C14H20CoN8O8 (space group P-1) was studied in r2SCAN+rVV10, where its average volume per atom equals 9.1 Å^3/atom.
Co3As (space group Cmcm) was studied in r²SCAN, where its average volume per atom equals 12.0 Å^3/atom.
Within r2SCAN+rVV10, Hg3CdH4 (space group Immm) is found to have an average volume per atom of 21.6 Å^3/atom.
KNa2Ag3P2 (space group R-3m) was studied in r²SCAN, where its average volume per atom equals 23.1 Å^3/atom.
Ca4Cr7Al51 (space group P-3m1) was studied in r²SCAN, where its average volume per atom equals 16.6 Å^3/atom.
Within r2SCAN+rVV10, Ca2AgBiSe4 (space group P2/m) is found to have an average volume per atom of 25.4 Å^3/atom.
Within r²SCAN, SrY2Si3O10 (space group P2_1/m) is found to have an average volume per atom of 13.2 Å^3/atom. As measured, SrY2Si3O10 (P-1) has a volume of 12.83 Å³/atom (diffraction).
Within r²SCAN, Ca3Co4Si4 (space group I-43m) is found to have an average volume per atom of 16.2 Å^3/atom.
LaNi2Si (space group P6_3/mmc) was studied in r²SCAN, where its average volume per atom equals 17.5 Å^3/atom. In experiments on LaNi2Si (R-3m), the volume is 17.63 Å³/atom (293 K, diffraction).
Ti2CoIrSb2 (space group Pm) was studied in r²SCAN, where its average volume per atom equals 18.0 Å^3/atom.
Within r²SCAN, La6Si2ON (space group Fm-3m) is found to have an average volume per atom of 24.8 Å^3/atom.
Y2Ta4Zn3C3 (space group C2/c) was studied in r²SCAN, where its average volume per atom equals 15.6 Å^3/atom.
Within r²SCAN, NdRh3C (space group Pm-3m) is found to have an average volume per atom of 14.9 Å^3/atom.
NH4NO3 (space group P-42_1m) was studied in r2SCAN+rVV10, where its average volume per atom equals 8.1 Å^3/atom. In experiments on NH4NO3 (P42), the volume is 8.65 Å³/atom (123 K, diffraction).
Within r²SCAN, Er2Au2In (space group P4/mbm) is found to have an average volume per atom of 22.6 Å^3/atom.
Within r²SCAN, ScMgSn2 (space group I4/mmm) is found to have an average volume per atom of 22.6 Å^3/atom.
Within r²SCAN, BaCo4Sb12 skutterudite is found to have an average volume per atom of 23.0 Å^3/atom.
Mn2F5 (space group C2/c) was studied in r2SCAN+U, where its average volume per atom equals 11.1 Å^3/atom.
Within r²SCAN, Ca4In3Al (space group P4/mmm) is found to have an average volume per atom of 27.6 Å^3/atom.
Rb4KMg3F12 (space group Im-3m) was studied in r²SCAN, where its average volume per atom equals 15.5 Å^3/atom.
Within r2SCAN+rVV10, Sn4SeBr6 (space group Cm) is found to have an average volume per atom of 30.6 Å^3/atom.
Within r²SCAN, Mg2PdGa8 (space group P4/mmm) is found to have an average volume per atom of 17.6 Å^3/atom.
Rb2CrCl5 (space group P4/mmm) was studied in r2SCAN+U+rVV10, where its average volume per atom equals 29.1 Å^3/atom.
Within r²SCAN, Ta4AlB10 (space group P6/mmm) is found to have an average volume per atom of 9.0 Å^3/atom.